First-principles data

At the PBEsol level, FeSi-type PdAl (-1% (001) biaxial strain) shows an average volume per atom of 14.1 Å³/atom. At the HSE12s level, trigonal GeSi₆C (space group No. 156) shows an average volume per atom of 17.8 Å³/atom. At the r²SCAN level, chalcopyrite MgSiP₂ shows an average volume per atom of 20.8 Å³/atom. Experimentally, it has a volume of 20.65 Å³/atom (diffraction). At the MS-PBEl level, NbRh3Ga2 (space group P4/mmm) shows an average volume per atom of 14.2 Å³/atom.